Simulation summary

[GW (G0W0@r2SCAN)] NiAs-type MgTe [P63/mmc], start: r²SCAN: calculated band gap = 2.1 eV [experiment: MgTe (F-43m): band gap = 3.6 eV]
[DFT (r2SCAN)] CsTi3W4Si14N28 [P-6, no. 174]: volume = 13 Å³/atom
[HSE06+MBD-FI (on r2SCAN+U+rVV10's structures)] CoHPO3·H2O [Ama2, no. 40], scheme: MBD-FI, parts: layers: exfoliation energy in HSE06+MBD-FI = 10.2 meV/Å²
[DFT (r2SCAN)] BaAl2O(BO3)2 [P21/m]: density = 3.49 g/cm³, cohesive energy = 6.48 eV/atom